Simulation summary

Crystal, Space group, Theory, Average volume per atom [Å^3/atom], measured
cobalt pyrovanadate, "P2₁/c, no. 14", r2SCAN+U, 12, volume = 11.71 Å³/atom (diffraction)
CuMn14S14I, I-4, HSE06, 23, -
MgZnBe₃Se₃S₂, "Cmc2₁, no. 36", r2SCAN+rVV10, 19, -
Ti11Mo5N15, I4mm, r²SCAN, 10, -
TmYBi2, I41/amd, r²SCAN, 31, -
Na₃SbO, "Pnnm, no. 58", r2SCAN+rVV10, 23, -
PtTlPb, "P4/mbm, no. 127", r2SCAN+rVV10, 23, -
Y₂Ru₃Si, "R3̄m, no. 166", PBEsol, 17, -
yttrium arsenide, "F4̄3m, no. 216", HSE06, 34, YAs (Fm-3m): volume = 24.21 Å³/atom (diffraction)
sodium indate, "R3̄m, no. 166", r²SCAN, 12, -
Ca₅Ir₂ICl, "I4/mcm, no. 140", PBEsol, 27, -
In₂Ga₃AlAs₆, "P1, no. 1", r2SCAN+rVV10, 24, -
GaIrO3, R-3, r²SCAN, 10, -
Cr4AlB5, Amm2, r²SCAN, 9, -
GaAl₃As₂P₂, "C2, no. 5", HSE06, 22, -
La₂Os₃Zn, "P6₃/mmc, no. 194", r²SCAN, 19, -
K₃VSe₄, "P2₁2₁2₁, no. 19", r2SCAN+rVV10, 31, -
MnRh₂Ga₂Al₂, "R3̄m, no. 166", r²SCAN, 15, -
Ni₃Ga₂Al, "P2₁2₁2₁, no. 19", r²SCAN, 12, -
HgZn₁₅Ga₂Al₂S₁₆Cl₁₂, "P4̄, no. 81", r2SCAN+rVV10, 22, -
CdHfO₃·H₂O, "Amm2, no. 38", r2SCAN+rVV10, 11, -
Al₃VO₆, "P1, no. 1", r2SCAN+U, 9, -
SnGeO4, P21/c, r²SCAN, 11, -
Na₂Ca(CO₃)₂, "P4̄, no. 81", r²SCAN, 14, "Na2Ca(CO3)2 (Pbca): volume = 12.20 Å³/atom (296 K, diffraction)"